Simulation summary

MgV2O6 (C2/m) by DD-r²SCANH (remark: doubtful: the cells may differ in a second way, such as a distortion that only some of them made, so their differences needn't come from the stated change) → calculated energy band gap 5.02 eV
AuAgCu2 (I4/mmm, No. 139) by r²SCAN+D3(BJ) → calculated energy band gap 0.00 eV
ScAlGa (I4/mmm, No. 139) by rVV10 (remark: doubtful: it includes the strain energy of another functional's geometry) → ΔE_f -0.49 eV per atom
In4B2As3Sb3 (P3m1, No. 156) by PET-OMat-S (machine-learned potential) (remark: without LO-TO splitting) → highest phonon wavenumber at q = 0 (without LO–TO splitting) 558 1/cm
L10 TaIr by PBEsol+SOC → N(E) within ~0.2 eV of E_F 0.758 states/eV per atom, mean Fermi velocity ⟨v_F⟩ 6.085 10⁵ m/s, G_VRH 119.5 GPa, Young's modulus E in the Hill approximation 316.2 GPa, elastic modulus C11 480.3 GPa, elastic modulus C12 168.6 GPa
CaCd2ZnTe4 (R3m, No. 160) by HISS → conduction-band effective mass 0.14 mₑ
Mg2MoO5 (Cmcm, No. 63) by DFT-r2SCAN → cell volume per atom 11.8 Å3/atom
Ta2Nb2CN (P3m1, No. 156) by DFT-PBEsol → incompressibility 261 GPa
SrCa2As2 (P-3m1), +2.4% biaxial strain in the (0001) plane, other dimensions held by r²SCAN+D3(BJ)-ATM → static dielectric constant ε_0 13.9
Cs2NaLiSe2 (P-4m2, No. 115) by PET-OMat-S (machine-learned potential) → cell volume per atom 32.6 Å3/atom
MgAg2SiSe2S2 (Pc, No. 7) by DFT-PBEsol (remark: doubtful) → reciprocal of the direction-averaged inverse hole effective mass 0.677 mₑ
antiperovskite Mn4N (Pm-3m), at 6 GPa by HSE03 (remark: without LO-TO splitting) → highest phonon wavenumber at q = 0 (without LO–TO splitting) 600 1/cm
LiO (P-6m2), at 4 GPa by TASK → calculated E_g (direct) 3.438 eV; vs experiment: LiO (P63/mmc) at ambient pressure: optical gap 3.0 eV (powder, 295 K, UV/Vis diffuse reflectance)
PbP (R3m, No. 160) by optB88-vdW (remark: without LO-TO splitting) → highest phonon wavenumber at q = 0 (without LO–TO splitting) 243 1/cm
NaLuPoTe (R3m, No. 160), superlattice with 1/1 periodicity by DFT-PBEsol → polycrystalline transverse sound velocity 1.637 km s⁻¹, θ_D from the mean sound velocity 172.4 K
Al3N2P (Imm2, No. 44), ε_biax = -0.8% in the (001) plane by DFT (LDA) → strain energy 0.939 meV/atom, mean biaxial stress (tension positive) -1.566 GPa